DFT results

## intermetallic LaAg (Pm-3m, #221)
GGA-PBE results
volume: 28.1 Å³/atom
experiment: volume 26.58 Å³/atom (diffraction)

## CHf3O8 (R3m, #160)
GGA-PBEsol results
volume: 23.2 Å³/atom

## gallium sulfide Ga2S3 (R-3c, #167)
SevenNet-l3i5 (machine-learned potential) results
volume: 18.8 Å³/atom
experiment: Ga2S3 (Cc): volume 21.34 Å³/atom (294 K, diffraction)

## SnHfO2S (P4/mmm, #123)
GGA-PBEsol results
volume: 16.8 Å³/atom

## Ge2Si (Pmn2_1, #31), uniaxial [001] strain of -1.5%
GFN1-xTB (tight binding) results
volume: 23.4 Å³/atom

## intermetallic Cd2AgZn (Fm-3m, #225)
GGA-PBE results
volume: 19.1 Å³/atom

## t-LaNbO4
r²SCAN results
volume: 14.2 Å³/atom
experiment: LaNbO4 (C2/c): volume 13.85 Å³/atom (diffraction)

## barium zirconium lead oxide Ba2ZrPbO6 (Fm-3m, #225), -0.75% isotropic strain within the (111) plane
GGA-PBEsol results
volume: 14.9 Å³/atom